Calculated properties

Compound & Symmetry & Case & Functional & Remark & Result & measured \\
\hline
C12H8AgN5O3 & C2 & - & LDA & doubtful: it includes the strain energy of another functional's geometry & energy of formation -0.04 eV per atom & - \\
Cu2Mn & P2_1/m, monoclinic & - & SevenNet-l3i5 (machine-learned potential) & doubtful: it relaxed to a cell whose proportions differ from the given one's by over 8% & shear modulus (Hill average) 34.12 GPa; Young's modulus (Hill average) 91.54 GPa; highest zone-centre vibration of the computed cell 251.2 cm⁻¹; Poisson's ratio (Hill average) 0.341; longitudinal speed of sound in a polycrystal 4.218 km/s; transverse speed of sound in a polycrystal 2.070 km/s & - \\
MoTaAsP & Imm2, orthorhombic & -0.75% [100] uniaxial strain & PET-OMat-S (machine-learned potential) & - & energy relative to the unstrained cell 0.438 meV/atom; uniaxial stress, positive in tension -1.218 GPa & - \\
K4Na2SbBi & P-6m2, hexagonal & -2.4% [1-100] uniaxial strain & HSE06 & - & mean transverse strain 0.591 % & - \\
PbAg7 & Fm-3m, cubic & - & r2SCAN+rVV10 & - & volume 18.2 Å³ per atom & - \\
Pd3Ru & Pm-3m, cubic & - & WC & - & bulk modulus 239 GPa & - \\
TaSr3N3 & Cmcm, orthorhombic & - & DD-PBE0 & - & calculated smallest direct gap 1.885 eV & - \\
C7H9NO6S & P-1, triclinic & 1.5 GPa & LC-ωPBE & - & calculated smallest direct gap 9.277 eV & - \\
NaBa2Sr2B3N6 & Fmmm & on the lattice of NaSr2Pb2B3N6 & HSE06 & - & mean electron mass 0.38 electron masses & - \\
PtCo4Ti & F-43m, cubic & (111) biaxial strain, ε = -1% & OFR2 & doubtful & calculated band gap 0.00 eV & - \\
CaTiH4 & R-3m & on the lattice of SrTiH4 & MACE-MPA-0 (machine-learned potential) & - & bulk modulus 38 GPa & - \\
IrLa2Ba & R-3m, rhombohedral & (0001) biaxial strain, ε = +1% & HSE06 & doubtful & mean Fermi velocity 3.526 10⁵ m/s & - \\
GaZn2AgS4 & Aem2, orthorhombic & - & PBEsol+D3(BJ) & doubtful: it includes the strain energy of another functional's geometry & energy of formation -0.67 eV per atom & - \\
Sn2Zn2Sr & P2_1/m, monoclinic & - & r2SCAN & - & energy of formation -0.40 eV per atom & - \\
C6H12N2S4 & P-1 & - & MN15 & - & calculated band gap 3.12 eV & - \\
CuCr3Ta2 & R-3m, rhombohedral & - & r2SCAN & - & density 11.93 g/cm³; mean distance to the nearest neighbour 2.527 Å; lattice constant a 4.726 Å; lattice constant c 12.56 Å; mean distance from the Cu site to its 6 nearest neighbours 2.498 Å & - \\
CH3GeNO & Pnma, orthorhombic & 4 GPa & DD-r2SCANH & - & calculated smallest direct gap 8.347 eV & - \\
Zn2SnMgO4 & Pmm2, orthorhombic & - & MACE-MPA-0 (machine-learned potential) & - & lowest optical phonon at the zone centre (negative if imaginary) 88.89 cm⁻¹ & - \\
PtSn2S3Se3 & P3m1, trigonal & 3 GPa & rev-vdW-DF2 & - & volume 21.2 Å³ per atom & - \\
ordered Ba0.5Ca0.5Mg2Bi2 & Cmme, orthorhombic & - & r2SCAN+D3(BJ) & - & mean electron mass 0.33 electron masses & - \\
MoN (molybdenum mononitride) & P6_3/mmc, hexagonal & - & r2SCAN+SOC & - & calculated band gap 0.00 eV & MoN (hexagonal, ordered, P63mc): band gap 0 eV (a metal, no gap) \\
PbGeAs2 & I-42d, tetragonal & - & LDA & - & energy of formation 0.13 eV per atom & - \\
In3Ag13 & Amm2, orthorhombic & +2% [100] uniaxial strain & MACE-MPA-0 (machine-learned potential) & - & energy relative to the unstrained cell 0.741 meV/atom; uniaxial stress, positive in tension 0.661 GPa & - \\
MgBe3Se4 & P-43m & +3% biaxial strain in the (001) plane & HSE06+BSE & - & refractive index at 589 nm with excitons 2.591 & - \\
Kr (krypton) & P6_3/mmc, hexagonal & 2 GPa & r2SCAN+rVV10 & - & hole mass (harmonic mean over directions) 1.409 m_e & - \\
MoNi3 & Pm-3n & - & HSE06 & - & volume 11.6 Å³ per atom & MoNi3 (Pmmn): volume 11.90 Å³/atom (diffraction) \\
La2NiO4 & I4/mmm & +4.5% uniaxial strain along [001] & PBEsol & not the ground state; doubtful & uniaxial stress, positive in tension 5.446 GPa & - \\
AuNCO & Pm, monoclinic & - & GW (G₀W₀@HSE06) & - & onset of strong absorption (10 per μm) 2.245 eV; reflectance at 589 nm 24.83 %; refractive index at 589 nm 2.924; extinction coefficient at 589 nm 0.402; refractive index at 193 nm 2.253; extinction coefficient at 193 nm 1.611 & - \\
CrVB2 & Amm2, orthorhombic & - & r2SCAN & - & lattice constant a 2.927 Å; lattice constant b 2.974 Å; lattice constant c 7.895 Å; density 6.019 g/cm³; mean distance to the nearest neighbour 1.981 Å; shortest distance from Cr to its first shell of neighbours 2.185 Å & - \\
Ir2Mo & P6/mmm, hexagonal & - & rMGGAC & - & density of states within about 0.2 eV of the Fermi level 0.991 states/eV per atom; mean Fermi velocity 5.084 10⁵ m/s & - \\
Ga2BAs2Sb & P3m1, trigonal & - & LDA & - & volume 20.6 Å³ per atom & - \\
ZrBi2SnO6 & R3, rhombohedral & under +3% shear between [0001] and [1-100] & r2SCAN50 & - & calculated smallest direct gap 5.472 eV & - \\